Formula & Symmetry & System & experiment & Method & Remark & Result \\
\hline
InBP$_{2}$ & R3m & - & - & DFT-r2SCAN & - & computed band gap 0.2 eV \\
InGaN2 & Pmc21 & (010) surface, 11.8 Å film & - & DFT-PBE & - & mean distance to the nearest neighbour 2.003 Å; distance between the film's outermost nuclei 9.689 Å; shortest distance between two atoms 1.955 Å \\
Ag$_{4}$AlIn$_{3}$Te$_{8}$ & C2 & - & - & DFT-r2SCAN & - & mean distance from In to its 4 nearest neighbours 2.814 Å; mean distance from Al to its 4 nearest neighbours 2.650 Å \\
GeSi$_{2}$N$_{4}$ & I$\bar{4}$2d & neutral point defect $\mathrm{Ge_{Si}}$, periodic cell with 28 atoms & - & DFT-PBE & - & mean outward shift of the defect site's first shell of neighbours 0.096 Å; largest shift of a host atom 0.098 Å \\
α-AgGaO$_{2}$ & R$\bar{3}$m & point defect $\mathrm{N_{O}}$, sublattice concentration 1/14 & - & DFT (LDA) & doubtful: it includes the strain energy of another functional's geometry & substitution energy 4.0 eV \\
ordered Hf$_{0.25}$Zr$_{0.75}$O$_{2}$ & Pmm2 & neutral point defect $\mathrm{Hf_{Zr}}$ (site 2 of 2), 24-atom simulation cell, with respect to the elemental phases & - & DFT-r2SCAN & doubtful & formation energy -0.3 eV \\
SnSi2O6 & C2/c & (001) surface, 5.1 Å film & - & DFT-PBE & - & surface energy 1.4 J/m² \\
(110)-oriented Fe$_{2}$Ni surface & Cmme & 4.6 Å slab & - & DFT-PBEsol & - & mean distance to the nearest neighbour 2.357 Å; shortest distance between two atoms 2.345 Å \\
(010)-oriented ScNbSi$_{2}$ surface & Pmc2$_{1}$ & 10.4 Å slab & - & DFT (LDA) & doubtful: it includes the strain energy of another functional's geometry & surface energy 2.4 J/m² \\
ordered GaTe$_{0.5}$Se$_{0.5}$ & P$\bar{3}$m1 & 2D slab, 3 layers thick & GaTe0.5Se0.5 (alloy, monoclinic, C2/m): band gap 1.8 eV (nanostructure, photoluminescence) & DFT-HSE06 & - & computed band gap 1.5 eV \\
(110)-oriented fcc Ti surface & - & 7.2 Å slab & - & DFT-PBE & - & density of states within about 0.2 eV of the Fermi level 1.608 states/eV per atom \\
β-AgBiSe$_{2}$ & - & neutral point defect $\mathrm{V_{Bi}}$, periodic cell with 28 atoms & undoped AgBiSe2 (P-3m1): band gap 0.6 eV (at an unstated temperature) & DFT (LDA) & - & computed widest gap near the Fermi level 0.456 eV; computed gap between filled and empty levels 0.000 eV \\
(11$\bar{2}$0)-oriented ordered PbS$_{0.5}$Se$_{0.5}$ surface & R$\bar{3}$m & 8.5 Å slab & - & WC & doubtful: it includes the strain energy of another functional's geometry & surface energy 0.4 J/m² \\
Na3AlGeSe & Ima2 & (010) surface, 6.9 Å film & - & PBEsol+D3(BJ) & doubtful: it includes the strain energy of another functional's geometry & surface energy 0.5 J/m² \\
AlCl3 (aluminum trichloride) & C2/m & atomically thin sheet, 2 layers thick & - & r2SCAN+D3(BJ) & - & ionization potential 8.2 eV \\
(0001)-oriented hcp Pb surface & - & 5.8 Å slab & bulk Pb (Fm-3m): band gap 0 eV (a metal, no gap) & DFT-PBEsol & - & computed band gap 0.0 eV \\